First-principles data

## tetragonal La<sub>2</sub>RhPt<sub>3</sub>As<sub>4</sub> (P-4m2, No. 115)
r2SCAN results
volume: 20 Å3/atom

## tetragonal LaPd<sub>6</sub>In (P4/mmm, No. 123)
r2SCAN results
volume: 17 Å3/atom

## triclinic RbPuSn<sub>2</sub>Br<sub>8</sub> (P-1, No. 2)
r2SCAN+U results
volume: 39 Å3/atom

## triclinic CsLuP<sub>2</sub>S<sub>6</sub> (P-1, No. 2)
r2SCAN+rVV10 results
volume: 26 Å3/atom

## tetragonal Ca<sub>2</sub>Zn<sub>5</sub>Si<sub>3</sub> (P-4m2, No. 115)
r2SCAN results
volume: 18 Å3/atom

## monoclinic Fe<sub>5</sub>Co (P2/m, No. 10)
r2SCAN results
volume: 12 Å3/atom

## cubic TaNbVMo (F-43m, No. 216)
r2SCAN results
volume: 16 Å3/atom

## SrBeGe2O6 (C2/c)
r2SCAN results
volume: 13 Å3/atom

## monoclinic Zn<sub>2</sub>Ga<sub>2</sub>Al<sub>3</sub> (C2/m, No. 12)
r2SCAN results
volume: 16 Å3/atom

## orthorhombic Ba<sub>5</sub>Cd<sub>2</sub>Sb<sub>5</sub>F (Cmcm, No. 63)
r2SCAN+rVV10 results
volume: 34 Å3/atom
lab value: volume = 33.53 Å³/atom (120 K, diffraction)

## cubic ZrFeRuSn (F-43m, No. 216)
r2SCAN results
volume: 16 Å3/atom

## trigonal Ti<sub>2</sub>Rh<sub>3</sub>Al (P-3m1, No. 164)
r2SCAN results
volume: 14 Å3/atom

## orthorhombic La<sub>3</sub>P<sub>2</sub>S (Immm, No. 71)
r2SCAN+rVV10 results
volume: 27 Å3/atom

## tetragonal NbMoIr<sub>2</sub> (P4/mmm, No. 123)
r2SCAN results
volume: 15 Å3/atom

## SrRh2Zn3 (Cmcm)
r2SCAN results
volume: 18 Å3/atom

## monoclinic Mn<sub>4</sub>RhS<sub>8</sub> (C2/m, No. 12)
r2SCAN results
volume: 18 Å3/atom